Simulation summary

1. Al₄AsP₃ (Amm2), biaxially strained by -1% in the (001) plane: DFT-PBE V/N 21.3 Å^3/atom
2. nickelous oxide (R3̄m): DFT-PBE B0 196 GPa [experiment: bulk modulus 173.3 GPa (trigonal, single crystal, 296 K, adiabatic, Hill average, ultrasonic pulse)]
3. K₆MnO₄ (P6₃mc): PBE+U total magnetic moment per atom 0.00 μB per atom
4. Au₂CuIn (P3m1): SevenNet-l3i5 (machine-learned potential) c44 19.81 GPa, Poisson's ratio (Voigt–Reuss–Hill average) 0.445, polycrystalline longitudinal elastic wave velocity vl 2.821 km/s, transverse acoustic velocity vT in polycrystalline form 0.885 km/s, θD from elastic constants 114.4 K
5. Janus SSeSn (P3m1), biaxially strained by +1.6% in the (0001) plane: PBE+D3 calculated band gap 0.40 eV [experiment: SSeSn (alloy, P-3m1): band gap 1.59 eV (nanostructure, diffuse reflectance)]
6. InN₄V₃ (Pm3̄m): DFT-PBE (remark: not the ground state; doubtful) c11 381.1 GPa, Poisson's ratio (Voigt–Reuss–Hill average) 0.282, polycrystalline longitudinal elastic wave velocity vl 7.495 km/s
7. RuRh3Co2 (C2/m), +2.4% biaxial strain in the (001) plane: SevenNet-l3i5 (machine-learned potential) V/N 13.6 Å^3/atom
8. AlNa₃P₂ (C2/c), biaxially strained by -4.5% in the (001) plane, cell otherwise fixed: GLLB-SC (remark: doubtful) reciprocal of the direction-averaged inverse hole effective mass 1.627 mₑ